[PET-MAD-S 1.6 (machine-learned potential)] Na4ZnAs2 (R-3m): elastic constant C44 = 2.31 GPa, Poisson's ratio (Hill) = 0.334, longitudinal wave speed cL in a polycrystal = 3.567 km/s, speed of sound (shear waves, polycrystal) = 1.783 km/s, Debye temperature ΘD from the average sound velocity = 200.0 K
[HSE06 hybrid DFT] MgMoN2 (P63/mmc), under 12 GPa pressure: calculated band gap Eg = 1.4 eV
[r2SCAN meta-GGA] TiTaWMo (Pmmm): E_form = 0.0 eV per atom
[HSE06 hybrid DFT] ordered Mg0.25Zn0.75Te (P-4m2): calculated minimum direct energy gap = 2.321 eV [observed: Mg0.25Zn0.75Te (alloy, F-43m): band gap = 2.4 eV (UV-vis-NIR transmittance)]